r2SCAN meta-GGA gives Fe2RhSi [#129] a mean atomic volume of 11.9 Å³ per atom.
r2SCAN meta-GGA predicts that Mn3Fe2B2 [#38] has a mean atomic volume of 10.4 Å³ per atom.
HSE06 hybrid DFT gives Ba3Th2O7 [I4/mmm] a mean atomic volume of 19.6 Å³ per atom.
r²SCAN+rVV10 gives KGeCl5 [#83] a mean atomic volume of 28.2 Å³ per atom.
GGA-PBE gives MnVO4 [#11] a mean atomic volume of 12.3 Å³ per atom.
r2SCAN meta-GGA gives ErNiAl4 [#63] a mean atomic volume of 16.8 Å³ per atom.
GGA-PBE gives Ag3NbSe4 [P-43m] a mean atomic volume of 30.6 Å³ per atom.
GGA-PBE predicts that CsWF7 [#160] has a mean atomic volume of 19.7 Å³ per atom.
Experimentally, CsPbI3 (Pnma) has a volume of 44.39 Å³/atom (293 K, diffraction). GGA-PBE gives α-CsPbI3 [#221] a mean atomic volume of 52.3 Å³ per atom.
r2SCAN meta-GGA gives Mn2FeTaO6 [#146] a mean atomic volume of 11.1 Å³ per atom.
r2SCAN meta-GGA gives RbSc(SO4)2 [#164] a mean atomic volume of 15.9 Å³ per atom.
r2SCAN meta-GGA predicts that TaNiBe2B2 [#65] has a mean atomic volume of 8.8 Å³ per atom.
In experiments on Sr3Co2O5Cl2 (I4/mmm), the volume is 15.33 Å³/atom (diffraction). r2SCAN meta-GGA gives Sr3Co2O5Cl2 [#139] a mean atomic volume of 15.2 Å³ per atom.
r²SCAN+U predicts that YCrO3 [#161] has a mean atomic volume of 11.1 Å³ per atom.
r²SCAN+U gives NiIrO4 [#109] a mean atomic volume of 10.1 Å³ per atom.
r²SCAN+U predicts that Ag3V2F14 [#166] has a mean atomic volume of 13.8 Å³ per atom.
r2SCAN meta-GGA predicts that ThIrAs [#198] has a mean atomic volume of 23.2 Å³ per atom.
r²SCANh predicts that LiScO2 [#166] has a mean atomic volume of 10.1 Å³ per atom.
r²SCAN+rVV10 gives TiVO3 [#161] a mean atomic volume of 10.1 Å³ per atom.
r2SCAN meta-GGA predicts that Zr2CoP [#11] has a mean atomic volume of 16.7 Å³ per atom.
r2SCAN meta-GGA gives Ba2NiTaO6 [R-3m] a mean atomic volume of 13.9 Å³ per atom.
r2SCAN meta-GGA gives Fe7Pt [Im-3m] a mean atomic volume of 12.4 Å³ per atom.
r²SCAN+rVV10 gives Ca3Al2As4 [#15] a mean atomic volume of 23.9 Å³ per atom.
r2SCAN meta-GGA gives Ir3Ge7 [#229] a mean atomic volume of 16.5 Å³ per atom.